B3LYP predicts that Al4NPAs2 [R3m, #160] (at 6 GPa) has a calculated band gap of 0.99 eV.

MACE-MPA-0 (machine-learned potential) gives CaCNSb [R3m, #160] (remark: without LO-TO splitting) a highest optical phonon frequency at Γ of 1775 cm-1.

PBEsol predicts that Ga2AlSbAs2 [P3m1, #156] has a V/N of 24.8 Å³ per atom.

PBE predicts that cubic perovskite PbTiO3 (started as Pmmm) has a calculated band gap of 1.64 eV.

PBE+D3(BJ) gives Sn2S3Se [Pm, #6] (+1% biaxial strain in the (100) plane) a V/N of 23.4 Å³ per atom.

PET-OMat-S+D3(BJ) (machine-learned potential) predicts that anatase TiO2 [I41/amd, #141] (+1% uniaxial strain along [110]) has a minimum optical phonon frequency ω_min at the Γ point (imaginary modes negative) of 106.8 cm-1.

PET-OMat-S (machine-learned potential) predicts that MoPt [P-6m2, #187] (-1% biaxial strain in the (0001) plane) has a V/N of 15.3 Å³ per atom.

As measured, TiZrO4 (alloy, Pbcn) has a band gap of 3.65 eV (diffuse reflectance at room temperature). HSE03 predicts that TiZrO4 [P-4m2, #115] has a calculated band gap of 3.61 eV.